At the SevenNet-l3i5 (machine-learned potential) level, GdAgPb in P63/mmc shows a formation energy per atom of -0.41 eV per atom. At the DFT (PBEsol) level, ordered In0.5Ga0.5N in P3m1 shows an electron effective mass of 0.05 m₀. According to PBE+D3(BJ), SbNbC2 in P63mc (at a pressure of 1 GPa) (remark: doubtful: the gap is so narrow that the bands may be inverted) has an electron effective mass of 0.40 m₀. At the r²SCAN+D3(BJ) level, InPS2Te2 in C2 shows a mh* (harmonic average over directions) of 0.645 m₀. At the DFT (PBEsol) level, RuNiSi4 in P4/mmm shows a K0 of 170 GPa. According to DFT (PBEsol), NaCuS in P4/nmm (+3% biaxial strain in the (001) plane, other dimensions held) has a ⟨dNN⟩ of 2.599 Å, a smallest first-neighbour distance of sulfur of 2.429 Å and a longest S–neighbour distance in the first coordination sphere of 2.429 Å. At the DFT (LDA) level, Co6ZrGe6 in P6/mmm (+1.5% (0001) biaxial strain) shows a mean atomic volume of 12.8 Å3/atom. In experiments on unstrained Co6ZrGe6 (P6/mmm), the volume is 13.32 Å³/atom (diffraction). At the DFT (PBE) level, kesterite-type copper zinc tin sulphide (-0.8% (001) biaxial strain) shows a calculated band gap of 0.25 eV. At the PET-OMAD-S+D3(BJ) (machine-learned potential) level, CdRbSb in P4/nmm (+1.2% (001) biaxial strain) shows a lowest ω_opt(Γ) (< 0 if imaginary) of 39.04 cm-1. According to DFT (LDA), GeSSe in P3m1 has a C44 of 11.31 GPa and a Voigt-Reuss-Hill Poisson ratio ν_VRH of 0.279. According to DFT (LDA), HfW2VN2 in P4mm (at 2 GPa) has a ΔV/V of -0.608 %. According to WC, FeB-type lanthanum monosilicide (at a pressure of 4 GPa) has a N(E) within ~0.2 eV of EF of 0.876 states/eV per atom. At the PET-OMAD-S (machine-learned potential) level, ordered Sc0.5In0.25Al0.25N in R-3m shows a mean atomic volume of 10.8 Å3/atom. According to DFT (PBE), Ga2NP in P3m1 has a mean atomic volume of 16.1 Å3/atom. According to vdW-DF2, Rh5La in P6/mmm (in the LaCo5 lattice) has a N(E) within ~0.2 eV of EF of 1.096 states/eV per atom. At the vdW-DF level, copper divanadate in C2/m (remark: doubtful: it relaxed to a cell whose proportions differ from the given one's by over 8%) shows a formation energy per atom of -1.94 eV per atom. According to PBE+D3, Si3CO8 in C2 (-1.5% (001) biaxial strain) has a mh* (harmonic average over directions) of 2.140 m₀. According to DFT (PBE), TiSi2O6 in C222 (-2% (001) biaxial strain) has a longest Si–neighbour distance in the first coordination sphere of 1.630 Å and an εzz (z normal to the (001) plane) of 2.450 %. According to WC, FeAu3 in Pm-3m (remark: not the ground state; doubtful) has an average Fermi velocity of 2.181 10⁵ m/s. At the DFT (LDA) level, SnCr3O8 in Pmmm shows a magnetic moment of 0.50 μB/atom. According to DFT (PBEsol), ordered Sn0.25Si0.25Ge0.5O2 in P-1 (-0.5% (001) biaxial strain) has a mean atomic volume of 9.9 Å3/atom. At the DFT (PBE) level, Ga2Al3P5 in I-4m2 (at 4.5 GPa) shows an a-axis lattice constant of 3.831 Å, a lattice parameter c of 27.03 Å, a density of 3.141 g cm⁻³, a ⟨dNN⟩ of 2.343 Å, a smallest first-neighbour distance of aluminum of 2.342 Å and a longest Al–neighbour distance in the first coordination sphere of 2.345 Å. At the SevenNet-0 (machine-learned potential) level, CoRu2PtSi4 in Pm shows a mean atomic volume of 13.5 Å3/atom. At the DFT (PBE) level, ordered Mg0.5Zn0.5Te in P3m1 (+2% (0001) biaxial strain) shows an E_strained − E_unstrained of 5.416 meV/atom and a ⟨σ∥⟩ (tension positive) of 1.351 GPa.